First-principles data

1. CoO5Sn2 (Cmcm): r²SCAN+U average volume per atom 13.1 A^3/atom
2. La2Y2Ge2O (I4/mmm): r2SCAN average volume per atom 24.5 A^3/atom
3. C4H4O4Br2 (C2/c): r²SCAN+rVV10 average volume per atom 12.1 A^3/atom [lab value: volume = 13.24 Å³/atom (298 K, diffraction)]
4. TlSeO4 (R32): r2SCAN average volume per atom 16.2 A^3/atom